DFT results

Within HSE06, Ag3CeBi2 (space group No. 164) is found to have a magnetic moment of 0.17 Bohr magnetons per atom.

BaScAl (space group No. 129) was studied in revTPSS, where its ΔEf equals -0.13 eV per atom.

Ti3Ir (space group No. 63) was studied in PET-OMAD-S (machine-learned potential), where its average volume per atom equals 15.2 Å3/atom. As measured, Ti3Ir (Pm-3n) has a volume of 15.71 Å³/atom (diffraction).

TaTiN2 (space group No. 189) was studied in PBEsol, where its electronic density of states near the Fermi level (within about 0.4 eV) equals 0.586 states/eV per atom, its arithmetic mean of the Voigt and Reuss shear moduli equals 203.1 GPa, its VRH-averaged elastic modulus E equals 502.5 GPa, its elastic stiffness c11 equals 571.2 GPa, its elastic stiffness c12 equals 205.6 GPa and its elastic stiffness c13 equals 129.8 GPa.

Within PET-MAD-S 1.6 (machine-learned potential), CaY2SnC (space group P4/mmm) is found to have an average volume per atom of 23.7 Å3/atom.

Within HSE06, BaB2HfO6 (space group R-3) (remark: without LO-TO splitting) is found to have a maximum zone-center phonon frequency (no LO-TO splitting) of 1279 cm-1.

Within PET-OMat-S (machine-learned potential), In3Al2N4As (space group No. 160) ((10-10) biaxial strain, ε = -2%) is found to have a strain energy per atom of 7.608 meV atom⁻¹ and a direction-averaged in-plane stress σip (positive for tension) of -3.860 GPa.

Within PBEsol, Sc2HfCu (space group No. 123) (uniaxial strain ε = +1% along [001]) is found to have an average volume per atom of 19.4 Å3/atom.

Ta7W (space group Cmmm) was studied in PBEsol, where its Debye temperature from elastic constants equals 265.1 K.

Within r2SCAN, ScRhCu2 (space group No. 123) is found to have a ρ0 × λ (∥ c) of 30.59 10⁻¹⁶ Ω m².

Within r2SCAN+D3(BJ), TiS2 (space group No. 186) is found to have a lowest optical phonon frequency at Γ (imaginary shown as negative) of 29.39 cm-1.

Within HSE06, HgCN2 (space group No. 14) ((010) biaxial strain, ε = -1.5%) is found to have a calculated smallest direct gap of 3.316 eV.